First-principles data

PBE+D3(BJ) predicts that HfSSe (P-3m1) (remark: doubtful) has a volume per atom of 22.9 Å3/atom. DFT-PBE predicts that In4S5Se (C2) has a volume per atom of 23.4 Å3/atom. rev-vdW-DF2 predicts that VMo3S2Te6 (Pmm2) has a volume per atom of 23.7 Å3/atom. DFT-PBE predicts that MoReO6 (P4/mmm) (+0.8% biaxial strain in the (001) plane) has a volume per atom of 13.9 Å3/atom. MACE-MPA-0+D3(BJ) (machine-learned potential) gives SnSiO4 (P6_3mc) a volume per atom of 22.8 Å3/atom. PET-OMat-S+D3(BJ) (machine-learned potential) gives β-mercurous molybdate (+2.4% uniaxial strain along [001]) a volume per atom of 18.3 Å3/atom. PET-OMAD-S (machine-learned potential) predicts that Ag2Ge2O3 (R-3m) has a volume per atom of 14.2 Å3/atom. DFT-PBE predicts that Zn2SSe (Ima2) has a volume per atom of 21.7 Å3/atom. DFT (LDA) predicts that Pb5Ge3O8 (Cm) has a volume per atom of 16.4 Å3/atom. DFT (LDA) gives GaInSe2 (R3m) (-1.6% biaxial strain in the (0001) plane) a volume per atom of 25.3 Å3/atom. rev-vdW-DF2 predicts that Ni2OSCl2 (Pmm2) has a volume per atom of 16.8 Å3/atom. DFT-PBE gives Nb2ZrTi3N6 (P3m1) (at 4 GPa) a volume per atom of 10.3 Å3/atom. Experimentally, unstrained ZnTe (F-43m) has a volume of 28.22 Å³/atom (diffraction). DFT (LDA) predicts that zinc telluride (F-43m) (+3.6% biaxial strain in the (001) plane) has a volume per atom of 27.5 Å3/atom. Experiment gives NiYSi3 (Amm2) a volume of 16.59 Å³/atom (diffraction). LAK gives NiYSi3 (Cmmm) a volume per atom of 16.5 Å3/atom. PET-OMAD-S (machine-learned potential) predicts that AgNaB2Se4 (I422) (at 4 GPa) has a volume per atom of 16.9 Å3/atom. DFT-PBE gives V2ZrH4 (I4_1/a) a volume per atom of 8.4 Å3/atom.